Co₂Ir (space group Immm, #71), (010)-plane biaxial strain: +4.5%, cell clamped out of plane by PBE -> net magnetic moment μ 0.00 Bohr magnetons per atom
PtSn₂VS₈, 2D sheet, under an in-plane biaxial strain of -0.8% by PBEsol -> net magnetic moment μ 0.08 Bohr magnetons per atom
Pb₅Ir₃Gd₂ (space group Cmc2₁, #36) by PBE+U -> net magnetic moment μ 1.43 Bohr magnetons per atom
Mn₂La₂O₃Se₂ (space group I4/mmm, #139), -3% strain applied along the [100] axis by PBE+U -> net magnetic moment μ 0.00 Bohr magnetons per atom
cubic CrLaO₃ by HSE06 (remark: not the ground state) -> net magnetic moment μ 0.60 Bohr magnetons per atom
Sn₄Mn₆EuGe₂ (space group P6/mmm, #191) by PBE+U -> net magnetic moment μ 0.51 Bohr magnetons per atom
Ir₃Mn₃La₂Ge₄ (space group P2/m, #10), biaxially strained by +0.75% in the (001) plane by PBEsol -> net magnetic moment μ 0.57 Bohr magnetons per atom
MnP₂O₇ (space group P6₃/m, #176), FM state by HSE03 -> net magnetic moment μ 0.30 Bohr magnetons per atom
calcite-type VBO3 (space group R-3c), spins ferromagnetic by AM05 -> net magnetic moment μ 0.40 Bohr magnetons per atom; vs measured: VBO3 (R-3c): saturation moment per atom = 0.362 μB (single crystal, static magnetisation)
AlFeLa₂O₆ (space group P4/mmm, #123) by AM05 -> net magnetic moment μ 0.24 Bohr magnetons per atom
Cr₄CN₃ (space group Cmmm, #65) by LDA -> net magnetic moment μ 0.64 Bohr magnetons per atom
Cr₂AlCuTe₆ (space group R3, #146) by LDA -> net magnetic moment μ 0.52 Bohr magnetons per atom
FeGe₂ (space group Fmmm, #69), under 20 GPa by PBE -> net magnetic moment μ 0.00 Bohr magnetons per atom
MnNbN (space group I4₁md, #109) by WC -> net magnetic moment μ 0.00 Bohr magnetons per atom
GaCu₄Co₃ (space group P3m1, #156) by PBE -> net magnetic moment μ 0.60 Bohr magnetons per atom
cubic perovskite BaCrO3 (space group Pm-3m) by SCAN (remark: not the ground state) -> net magnetic moment μ 0.40 Bohr magnetons per atom